Crystal, Symmetry, Case, Method, Computed smallest direct gap [eV], observed
InGaAlN3, Cm, (001) in-plane biaxial strain of +1.5%, HSE06@PBE, 2.280, -
Li5SbO, F-43m, on the lattice of Li5BiO, PBE0@PBE, 1.938, -
InS, -, "two-dimensional structure, lattice parameters set to InSe values", DFT-PBEsol, 1.361, -
SnSiC2, P3m1, -, DFT (LDA), 2.504, -
CuAgAl2Se4, I-4, +1% biaxial strain in the (001) plane, PBE+D3(BJ), 0.921, -
GaAl2P3, P3m1, -, GW (G0W0@PBE), 2.897, -
GaAlO3, R3c, "uniaxial ε_[0001] = -3%, ε_⊥ = 0", HSE06@PBE, 5.528, "GaAlO3 (alloy, R-3c): band gap = 6.45 eV (film, XPS energy-loss onset)"
B3PAsSb, Cm, -, DFT-HSE06, 1.683, -